DFT results

## chalcopyrite ZnSiAs₂
r²SCAN+rVV10 results
shear modulus: 49 GPa
Young's modulus: 121 GPa

## Si₃₁C₃₃ (P3m1)
r²SCAN results
shear modulus: 205 GPa
Young's modulus: 473 GPa

## HgTe3 (C2)
r²SCAN results
shear modulus: 11 GPa
Young's modulus: 27 GPa

## Ti₄MoN₄ (I4/m)
r²SCAN results
shear modulus: 177 GPa
Young's modulus: 436 GPa

## elpasolite Cs₂NaYF₆ (Fm3̄m)
r²SCAN results
shear modulus: 21 GPa
Young's modulus: 53 GPa

## Cs₂NiGaO₄ (I4̄)
r²SCAN+U results
shear modulus: 29 GPa
Young's modulus: 76 GPa

## Hf₆O (P3̄1c)
r²SCAN results
shear modulus: 67 GPa
Young's modulus: 173 GPa

## Li₄ZnP₂ (R3m)
r²SCAN+rVV10 results
shear modulus: 46 GPa
Young's modulus: 107 GPa

## Lu₃Al₂B₃O₁₂ (Ia3̄d)
r²SCAN results
shear modulus: 153 GPa
Young's modulus: 378 GPa

## Os₂TiAl (P4/mmm)
r²SCAN results
shear modulus: 120 GPa
Young's modulus: 312 GPa

## Sn₃SbAs₂ (I4/mmm)
r²SCAN+rVV10 results
shear modulus: 38 GPa
Young's modulus: 96 GPa

## Re₁₄RuOs (Amm2)
r²SCAN results
shear modulus: 196 GPa
Young's modulus: 503 GPa

## Al₂CTe (Pna2₁)
r²SCAN results
shear modulus: 59 GPa
Young's modulus: 147 GPa

## YCuO₃ (Cmme)
r²SCAN+U results
shear modulus: 41 GPa
Young's modulus: 112 GPa

## ThMgAsN (P4/nmm)
r²SCAN results
shear modulus: 42 GPa
Young's modulus: 106 GPa

## TaPdPt₂ (Pmmn)
r²SCAN results
shear modulus: 97 GPa
Young's modulus: 259 GPa

## Cs2LiAsO3 (P21/m)
r²SCAN results
shear modulus: 10 GPa
Young's modulus: 27 GPa

## CsNi2Ge2 (I4/mmm)
r²SCAN results
shear modulus: 8 GPa
Young's modulus: 23 GPa

## Ba5P4 (Cmce)
r²SCAN+rVV10 results
shear modulus: 20 GPa
Young's modulus: 51 GPa

## MgPtBe4 (F-43m)
r²SCAN results
shear modulus: 147 GPa
Young's modulus: 331 GPa

## SrTh₂GeNb₂O₁₂ (C2/c)
r²SCAN results
shear modulus: 58 GPa
Young's modulus: 155 GPa

## CuBO₂ (R3̄m)
r²SCAN+U results
shear modulus: 78 GPa
Young's modulus: 213 GPa

## AcMg₂Al₂ (I4/mmm)
PBEsol results
shear modulus: 38 GPa
Young's modulus: 92 GPa

## Sr₅Ge₂N₆ (C2/m)
r²SCAN results
shear modulus: 36 GPa
Young's modulus: 92 GPa

## Ge3N4 (P31c)
r²SCAN results
shear modulus: 99 GPa
Young's modulus: 253 GPa
experiment: Ge3N4 (Fd-3m): shear modulus 188 GPa (laser ultrasonics)

## BaMo4O8 (P-1)
r²SCAN results
shear modulus: 47 GPa
Young's modulus: 124 GPa

## Ti3GeN (Cmcm)
r²SCAN results
shear modulus: 107 GPa
Young's modulus: 267 GPa

## Sc₄SiTe₃ (P2/c)
r²SCAN results
shear modulus: 41 GPa
Young's modulus: 101 GPa

## CoFe₂S₃ (Pmmn)
r²SCAN results
shear modulus: 18 GPa
Young's modulus: 42 GPa

## WRu (P4/mmm)
r²SCAN results
shear modulus: 129 GPa
Young's modulus: 341 GPa

## Zn₃V₂O₈ (R3̄m)
r²SCAN results
shear modulus: 53 GPa
Young's modulus: 141 GPa

## ZnTeO₃ (Pnma)
r²SCAN results
shear modulus: 46 GPa
Young's modulus: 116 GPa